Compound	Symmetry	System	experiment	Theory	Remark	Result
3R-MoSSe	-	freestanding sheet, thickness 1 layer	-	DFT-r2SCAN	doubtful	ionisation energy 6.22 eV
α-PbO2-type SnO2	Pbcn	(001) surface, 13.1 Å film	SnO2 (phase not stated): electron affinity 4.3 eV (conduction band minimum relative to vacuum)	DFT (LDA)	-	electron affinity (EA) 7.01 eV
Sc2InN3	P-3m1	Cd_In defect, 1 of 6 replaced	-	DFT-PBE	-	a-axis length 3.244 angstrom; length of lattice vector c 15.82 angstrom; average nearest-neighbor distance at the 6-coordinate dopant site 2.408 angstrom; relative change in mean atomic volume 0.373 %
face-centered cubic copper	-	(111) surface, t_film = 12.6 Å	Cu (Fm-3m): mean surface energy 1.725 J/m² (crystal-vapor)	SevenNet-0 (machine-learned potential)	-	surface formation energy 1.30 J/m²
black arsenic	-	freestanding sheet, thickness 1 layer	-	PBE+D3(BJ)	-	cleavage energy 0.63 J/m²
GaAl	-	slab cut parallel to the (10-10) plane, approx. thickness: 8 Å, orientation: {211} (parent cubic basis)	-	DFT-PBE	doubtful	density of electronic states g(E) within roughly 0.2 eV on either side of the Fermi level 0.411 states/eV per atom
Nb6BiSb	Pm-3	-	-	DFT-r2SCAN	-	density ρ 9.807 g/cc; average nearest-neighbour interatomic distance 2.709 angstrom; a-axis length 5.318 angstrom; average nearest-neighbor distance around Sb (CN = 12) 2.964 angstrom; average nearest-neighbor distance around Bi (CN = 12) 2.981 angstrom
Ca6As2Cl3Br3	P-4m2	-	-	DFT-PBEsol	-	a-axis length 5.781 angstrom; length of lattice vector c 11.54 angstrom
GeSi7	Pm	Sn_Ge defect, 1 of 4 replaced	-	DFT-PBEsol	-	substitution energy 0.49 eV
graphite (carbon)	P63/mmc	freestanding sheet, thickness 1 layer	-	r2SCAN+rVV10	-	average nearest-neighbour interatomic distance 1.418 angstrom; out-of-plane distance between the outermost atoms 0.000 angstrom; a-axis length 2.455 angstrom
HfPdSi	Pnma	(001) surface, 15.0 Å film	-	DFT-PBE	doubtful: it includes the strain energy of another functional's geometry	surface formation energy 2.34 J/m²
hexagonal close-packed lithium	-	Li_i^0 defect, 48-atom supercell, referenced to the pure elements	-	SevenNet-l3i5 (machine-learned potential)	-	formation enthalpy 0.60 eV
GeCSi6	R3	-	-	GFN1-xTB (tight binding)	-	density of electronic states g(E) within roughly 0.4 eV on either side of the Fermi level 0.269 states/eV per atom
MgZnSiO4	I212121	Ga substituting for Zn, 1 in 4	-	DFT-PBEsol	-	a-axis length 6.518 angstrom; cell parameter along the b axis 6.889 angstrom; length of lattice vector c 7.173 angstrom; average nearest-neighbor distance at the 4-coordinate dopant site 1.956 angstrom; relative change in mean atomic volume 1.509 %
SnSi9	Cm	V_Si^0 defect (site 6 of 9), 30-site supercell	-	revTPSS	doubtful: the moment doesn't fit the electron count, so bands are partly filled on this k-mesh	cell spin magnetic moment 0.667 Bohr magnetons; largest local magnetic moment (spin contribution) 0.078 Bohr magnetons
Ti2Pt2GeSi	R3m	-	-	DFT-PBEsol	-	elastic modulus C13 113.6 GPa; elastic modulus C33 294.1 GPa; elastic modulus C44 60.74 GPa; Poisson's ratio from the Hill-averaged bulk and shear moduli 0.326; longitudinal acoustic velocity (polycrystalline average) 5.264 km s⁻¹; aggregate shear-wave velocity V_S 2.677 km s⁻¹
ScAgP2S6	P-31c	freestanding sheet, 2 monolayers	-	DFT (LDA)	-	effective mass of electrons 2.31 m_e
NbSiAs	P4/nmm	Ge_Si defect, 1 of 8 replaced	-	DFT-PBEsol	-	a-axis length 3.485 angstrom; length of lattice vector c 7.886 angstrom; average nearest-neighbor distance at the 8-coordinate dopant site 2.582 angstrom; relative change in mean atomic volume 0.581 %
Cd4HgTe5	Imm2	(100) surface, t_film = 4.7 Å	-	DFT-PBE	-	electron affinity (EA) 3.59 eV
beta-indium monoselenide	-	freestanding sheet, thickness 1 layer	InSe (layered, R3m): electron affinity 4.45 eV (few layers)	PBE+D3(BJ)	-	electron affinity (EA) 4.41 eV
Mo2S2SeTe	-	As_Se defect in a sheet, 25% As doping	-	DFT-r2SCAN	doubtful	work function Φ 5.03 eV
Zn2SSe	P3m1	(11-20) surface, 3.9 Å film	-	PET-OMAD-S+D3(BJ) (machine-learned potential)	-	surface formation energy 0.59 J/m²
Y2TaNbO8	C2	-	-	DFT-PBEsol	-	cell volume per atom 12.1 Å³/atom
Ti4CN	I-4m2	(100) surface, t_film = 4.2 Å	-	vdW-DF-cx	-	work function Φ 3.20 eV